Calculated properties

At the DFT-r2SCAN level, polar Pca2₁ Hf₀.₅Zr₀.₅O₂ containing Y on 12.5% of cation sites together with compensating O-site vacancies on 3.12% of O sites ((111) film, -2% biaxial strain, Hf₁₄Zr₁₄Y₄O₆₂ SQS cell, single domain, axis 1 = long axis, axis 3 ∥ P (fluorite reference)) (remark: not checked against measurements) shows a stiffness matrix element C11 of 368 GPa, a stiffness matrix element C22 of 399 GPa, a stiffness matrix element C33 of 403 GPa, a stiffness matrix element C23 of 143 GPa, a stiffness matrix element C13 of 132 GPa and a stiffness matrix element C12 of 157 GPa.
At the ωB97M-V//ωB97X-D3(BJ) level, the gas-phase dissociation Ir(allyl)2 → Ir(allyl) + allyl (remark: not checked against measurements) shows a dissociation energy at 0 K of 3.68 eV.
According to PBEsol (partly with r2SCAN force constants) + T-matrix and Boltzmann transport, an interstitial H atom (Hᵢ) in wurtzite GaN (P6₃mc, hexagonal) (defect charge +1, concentration 1e20 cm⁻³, carrier-phonon scattering not included) (remark: the same calculation in r2SCAN missed its lab check on dopants that give free carriers; the defect's scattering is probably a little low; rough, as an atom is too loosely held to be harmonic) has a κL (⊥ c, 300 K) of 98.4 W m⁻¹ K⁻¹ and a lattice thermal conductivity along the c axis at 300 K of 74.0 W m⁻¹ K⁻¹.
According to transition-state theory on optB88-vdW//r2SCAN+rVV10, bis(cyclopentadienyl)cobalt adsorbed on a full inhibitor layer of bis(dimethylamino)dimethylsilane (bound by SiMe2(NMe2)2 + H* → SiC4H12N* + C2H7N; 0.7 per nm²) on methylated amorphous SiO₂ with 2.8 × 10¹⁴ Si-CH₃/cm² and 1.4 × 10¹⁴ OH/cm² (SiOCH model) (in-plane cell area 1.45 nm²) (remark: not checked against measurements; one patch of a glass that a learned potential made; the slab may have a lower form; with estimated vibrations) has an Arrhenius activation energy for molecular desorption (250 °C) of 0.70 eV, a log10[k_des,mol (s⁻¹)] at 150 °C of 7.8, a log10[k_des,mol (s⁻¹)] at 250 °C of 9.5 and a log10[k_des,mol (s⁻¹)] at 350 °C of 10.5.
According to DFT-r2SCAN, one N atom replacing one O atom in a-InGaZnO₄ at a reduced density of 5.24 g/cm³ (Fermi energy at the conduction band edge, ½N₂ and ½O₂ reference states, O site formerly bound to Ga (1.83 Å), Zn (1.98 Å), In (2.05 Å)) (remark: a learned potential made the glass; not checked against measurements, and a related check on crystals missed; a single hole may be bound too weakly; one site in one model) has an E_form, charge state 0 of 4.48 eV.
At the r2SCAN+rVV10 level, the reaction O-H* + Hf(NEtMe)4 → O-Hf(NEtMe)3* + HNEtMe (Hf(NEtMe)4 = tetrakis(ethylmethylamido)hafnium) at a full inhibitor layer of butylphosphonic acid (bound by BuPO3H2 + OH* → PC4H10O3* + H2O; 3.3 per nm²), less one molecule per cell, on amorphous HfO2 with 6.7 OH per nm² (1.19 nm² cell) (remark: one patch of a glass that a learned potential made) shows a transition-state Bader charge of the reacting O atom of -1.34 e, a transition-state Bader charge of the reacting H atom of 0.45 e, a transition-state Bader charge of the reacting Hf atom of 2.41 e and a transition-state Bader charge of the reacting N atom of -1.20 e.
According to r2SCAN+rVV10, one Hf atom on free-standing monolayer 1H-WS2 with two neighbouring S vacancies in the upper face (at the transition state for passing through) has an energy required to deform the sheet of 6.36 eV.
According to RPBE, Ti3B4 (Immm) has a unit-cell parameter a of 3.0571 Å, a cell parameter along the b axis of 3.2846 Å and a lattice parameter c of 13.8294 Å. As measured, it has a = 3.259, b = 13.73, c = 3.032 Å (powder X-ray diffraction, on the paper's own axes).
At the DFT-r2SCAN level, SiC (P63mc) (4H polytype, in shear on (11-22) along [-1-123], other stresses relaxed) shows an interatomic distance of the most elongated Si-C neighbor pair at 17.5% applied shear strain of 1.938 Å, an interatomic distance of the most elongated Si-C neighbor pair at 21% applied shear strain of 1.954 Å, an interatomic distance of the most elongated Si-C neighbor pair at 24.5% applied shear strain of 1.971 Å, an interatomic distance of the most elongated Si-C neighbor pair at 28% applied shear strain of 1.989 Å, an interatomic distance of the most elongated Si-C neighbor pair at 31.5% applied shear strain of 2.006 Å and an interatomic distance of the most elongated Si-C neighbor pair at 33.2% applied shear strain of 2.009 Å.
At the r2SCAN ΔSCF level, a Zn atom (with a share of the trapped electrons; neighbours O at 1.95, 1.98 and 2.11 Å; nearest metal Ga at 2.38 Å; 1.71 Å from the defect) at an O vacancy (charge 0; the missing O was bonded to 2 In, 1 Ga and 1 Zn; nearest metals Ga at 1.7 Å, Zn at 1.7 Å, In at 2.5 Å, In at 3.0 Å and Ga at 3.5 Å) in amorphous In-Ga-Zn-O (In:Ga:Zn = 5:1:3) (remark: not checked against measurements; a learned potential made the glass) shows a Zn 2p chemical shift in binding energy, referenced to the average of all Zn sites in the defect-free film of -0.15 eV.
According to B3LYP-D4/C-PCM, Ga–N bond cleavage in Ga(OH)₂(H₂O)-NHGa(OH)₂(H₂O) (a cluster model of GaN) by HF₂⁻ in aqueous solution (microsolvated by 3 extra waters, 1 mol/L etchant, metal binds the entering ligand first) (remark: this method missed its lab check; the metal has fewer neighbors than in many solids, so may react far more easily than its film; the metal may hold too few waters; ωB97M-V's barriers on metals are below measured ones; forms with a further bridge, which can be much lower, were left out) has a ΔG(lower → upper point) at T = 25 °C using the barrier-determining pair from ωB97M-V of 57.8 kJ mol⁻¹.
At the r2SCAN+rVV10 level, w-Al₀.₆₇Sc₀.₃₃N with 4.17% P on the anion sublattice (zero pressure, one Al₃₂Sc₁₆P₂N₄₆ SQS) shows an average Z*_Born(P) for directions perpendicular to c of -1.86 e and a Z*33(P), mean, with axis 3 along c of -3.13 e.
According to r2SCAN on r2SCAN+rVV10 geometries, an O atom (in Cl3MoO; bonded to Mo, and to 3 Co of the surface) of the adsorbed product of the step MoOCl4 → MoOCl3* + Cl* on bare Co(0001) surface (adsorbed at an areal density of 1.19/nm²) (remark: the product may have lower forms) has a Q_Bader of O (ground state) of -1.05 e, a net Bader charge of the core-ionized oxygen atom, core-hole charge included of -0.74 e and a ΔN_Bader of the adsorbate (core-hole state minus ground state, overestimates charge transfer) of 0.79.
At the rev-vdW-DF2 level, the reaction chain-C6* → CCCCC* + C* on Al/Sc-terminated Al3Sc(111) (chain-C6: a chain of bare carbon atoms) (remark: not checked against measurements; an adsorbed atom has sunk below the surface) shows a reaction energy at infinite separation of the adsorbed species of -0.41 eV.
According to optB88-vdW//rev-vdW-DF2, the reaction Co(iPr-dad)2* → Co(CH3CH(CH3)NCHCNCH(CH3)CH3)(iPr-dad)* + H* on Co/Si-terminated CoSi(100) (iPr-dad: 1,4-diisopropyl-1,4-diazabutadiene) (remark: this method puts whole depositions too far uphill; an adsorbed state has a lower form, perhaps behind a barrier) has a reaction energy at infinite separation of the adsorbed species of -1.91 eV.
At the PBE0-D3(BJ) level, the gas-phase reaction Al(CH3CH(CH2)CH3)2I → Al(CH3CH(CH2)CH3)(CH3CHCH2)I + CH3 (remark: not checked against measurements) shows a ΔrH(298 K) of 308.9 kJ mol⁻¹ and an entropy change of the reaction at 298 K and 1 bar of 173 J/(mol K).
At the r2SCAN with semicore states level, an In atom (bonded to 5 O at 2.05 to 2.31 Å) in amorphous In-Ga-Zn-O (In:Ga:Zn = 2:2:1) (non-defective cell, melt-quench realization 5) (remark: such values missed their lab check, which had only other elements; a learned potential made the glass) shows a ¹¹⁵In quadrupolar coupling constant C_Q of -360 MHz.
At the binary-encounter-Bethe (BEB) theory on Hartree-Fock orbitals with an ωB97M-V threshold level, gaseous SeO2 (name: selenium dioxide) (remark: not checked against measurements) shows a total electron impact ionisation cross-section at 100 eV of 5.79 Å², a total electron impact ionisation cross-section at 200 eV of 4.89 Å², a total electron impact ionisation cross-section at 500 eV of 3.01 Å² and a total electron impact ionisation cross-section at 1000 eV of 1.86 Å².
At the r2SCAN ΔSCF on r2SCAN+rVV10 geometries level, a C atom (in C2H5S; bonded to 3 H and C) of the adsorbed product of the step OH* + EtSH → SEt* + H2O on hydroxylated monoclinic ZrO2(-111), with 4.5 bridging OH per nm² (coverage 0.75 per nm²) (remark: not checked against measurements; the product may have lower forms) shows a ΔEB(C 1s) relative to C bonded to 3 H and C in C2H5SH(g) of -1.69 eV, an initial-state part of the C 1s shift (relative to C bonded to 3 H and C in gaseous EtSH) of -0.30 eV and a final-state (screening) part of the C 1s shift (relative to C bonded to 3 H and C in gaseous EtSH) of -1.39 eV.
According to DFT-r2SCAN, a Zn atom (bonded to 4 O; 2.45 Å from the defect) at interstitial H (charge +1; as a hydroxyl; nearest metals Zn at 2.4 Å, Zn at 2.5 Å, In at 2.6 Å, In at 2.7 Å and In at 2.9 Å) in amorphous In-Zn oxide (In:Zn = 2:1) (remark: not checked against measurements; a learned potential made the glass; without the cell's charged background, about 0.2 eV higher per unit of positive charge; with the core hole its sign may differ) has an initial-state Zn 1s core-level shift (CLS) from the mean Zn binding energy in the defect-free film of 0.45 eV and an initial-state chemical shift of the Zn 1s XPS binding energy from the same atom's defect-free value of 0.14 eV.
At the DD-PBE0 on HSE06 geometries level, the complex formed by a substitutional C impurity at the O site and a substitutional N impurity at the O site (C_O–N_O) in β-Ga₂O₃ (C2/m, monoclinic) (charge 0, spin 1/2, on the O site with 3 Ga at a mean 1.87 Å and the O site with 3 Ga at a mean 1.87 Å, about Cs symmetry, nucleus: O with 3 Ga at 1.84 to 1.96 Å, 3.11 Å from the atom with the most spin, mean of 2 alike) (remark: this charge is never the stable one) shows an isotropic part of the ¹⁷O hyperfine tensor of -17.1 MHz, an anisotropic part b of the ¹⁷O hyperfine interaction (A∥ = a_iso + 2b) of -5.20 MHz, a ¹⁷O CQ of 6.90 MHz and a spin-up minus spin-down electron count in the atom's Voronoi cell of 0.031 electrons.
According to DD-r2SCAN, interstitial Ir in β-Si3N4 (P63/m) (net spin 0 μB at charge -1 and 1 μB at charge -2) (remark: one charge is never the lowest (negative U); the carrier changes its orbital on the way; from an extrapolated curve; such barriers missed their lab check, and real ones can be far lower) has an Eb,n (classical, CC diagram, q = -1 before capture) of 0.04 eV.
At the PBEsol ΔSCF on r2SCAN+rVV10 geometries level, a surface W atom (bonded to 10 W, and to Cl of the adsorbate; level with the adsorbate-free surface's top heavy atom; one of 5 alike) beside the adsorbed product of the step MoO2Cl* → MoO2* + Cl* (earlier: MoO2Cl2 dissociates at its bond to Cl) on bare W(110) surface (adsorbed at an areal density of 0.88/nm²) (remark: its lab check passed, but had no case like this; the product may have lower forms) shows a W 4f7/2 core-level binding energy (CLBE, Fermi-level reference, aligned to one measured peak) of 31.17 eV and a W 4f7/2 chemical shift referenced to the substrate's own W 4f7/2 line of -0.22 eV.
At the ωB97M(2)//PBE0-D3(BJ) level, the gas-phase reaction SnH3F → SnH2 + HF (remark: not checked against measurements) shows a ΔH_rxn at 298 K of 134.6 kJ mol⁻¹.
According to rev-vdW-DF2, CH₃CH₂CH₂CH₃* on Rh(111) (remark: this method missed its lab check on binding energies) has a ΔG_ads (harmonic approximation, 200 °C, 10 Pa) of 0.54 eV, a ΔG_ads (harmonic approximation, 300 °C, 10 Pa) of 0.77 eV and a ΔG_ads (harmonic approximation, 400 °C, 10 Pa) of 1.00 eV.
At the r2SCAN+rVV10 level, CoCp2 adsorbed on bare Si0.5Ge0.5(100), with buckled dimers (p(2×2)) (coverage 0.82 × 10¹⁴ cm⁻², molecular state) (remark: partly dissociated, with a bond stretched by over 18%; one random arrangement of the alloy) shows a shortest Co_ads–Ge_surf bond distance of 2.35 Å, a shortest C_ads–Si_surf bond distance of 1.97 Å, a largest adsorption-induced change in Co-C bond length of 1.432 Å, a maximum change in C–C bond length upon adsorption of 0.063 Å and a largest adsorption-induced change in C-H bond length of 0.016 Å.
According to ωB97M-V//ωB97X-D3(BJ), the ionizing electron–WO(OH) collision producing WO + OH⁺ + 2e in the gas phase (remark: not checked against measurements; a ground state's spin is unsure) has a 0 K thermochemical threshold energy of 17.75 eV.
At the r2SCAN with half a core hole level, an O atom (of a hydroxyl; neighbours In at 2.22 Å (which has 6 O), In at 2.28 Å (5 O), In at 2.30 Å (5 O); H at 1.007 Å; 1.01 Å from the defect) at interstitial H (charge +1; as a hydroxyl; nearest metals In at 2.7 Å, Ga at 2.7 Å, In at 2.7 Å, In at 2.8 Å and In at 2.9 Å) in amorphous In-Ga-Zn-O (In:Ga:Zn = 4:1:1) (1 eV broadening, energies calibrated against the measured ZnO peak) (remark: not checked against measurements; a learned potential made the glass) shows an O K-edge absorption cross section at the 1st of 2 peaks of 0.89 Mb and an oxygen K-edge photoabsorption cross section at peak 2 of 2 of 1.42 Mb.
At the harmonic transition-state theory on rev-vdW-DF2 level, the reaction cyclo[CCCH2CH2CCCH2CH]* → cyclo[CCCH2CH2CCCHCH]* + H* on Ru(0001) (remark: this method missed its lab check on barriers) shows a 200 °C forward rate constant, log10(k/s⁻¹) of 7.5, a 300 °C forward rate constant, log10(k/s⁻¹) of 8.6, a 400 °C forward rate constant, log10(k/s⁻¹) of 9.3 and a base-10 logarithm of the per-site reverse rate constant in s⁻¹ at 300 °C and unit coverages of 4.9.
According to ωB97X-D3(BJ), gaseous InCl2(NiPr2) (name: dichloro(diisopropylamido)indium) has a net atomic charge of indium in the Hirshfeld scheme of 0.62 e, a partial charge per Cl atom (Hirshfeld) of -0.26 e and a Hirshfeld charge on the diisopropylamido ligand of -0.10 e.
At the PBE0-D3(BJ)//ωB97X-D3(BJ) level, the gas-phase ligand exchange ZrCl4 + SiH2Cl2 → ZrHCl3 + SiHCl3 (remark: not checked against measurements; the saddle lies below the separated products; a lower saddle may exist) shows an enthalpy barrier at 298 K with respect to the free reactants on the singlet potential energy surface of 88.7 kJ mol⁻¹.
At the scalar-relativistic CCSD(T) level, the isolated neutral Cd–Te diatomic system (lowest-energy state found, with respect to the isolated atoms) (remark: not checked against measurements) shows a potential energy of interaction with the atoms 2.6 Å apart of -0.531 eV.